Simulation summary

crystal; space group; case; theory; V/N [A^3/atom]; measured
TiRh4Zn2Ge; P4/mmm; ordered P4/mmm structure with 100% unlike-atom pairs; SevenNet-l3i5 (machine-learned potential); 14.0; -
AlHf2NbO8; I-4m2; (001) in-plane biaxial strain of -0.8%; AM05; 11.8; -
2Ha-tantalum diselenide; -; uniaxial [1-100] strain of +2.4%; HSE06+D3(BJ); 21.0; unstrained TaSe2 (P63/mmc): volume = 21.58 Å³/atom (diffraction)
In5AlAs4Sb2; P3m1; -; r2SCAN+SOC; 29.7; -
C2H8Cl2N4S2Zn; P-1; -; rVV10; 13.0; -
Ta4CoNi; Cccm; -; PET-OMat-S (machine-learned potential); 15.6; -
CaAg2GeS4; I-42m; -; DFT (PBEsol); 20.8; -
C14H18Cu2Cl4N2; C2/m; -; rVV10; 10.7; -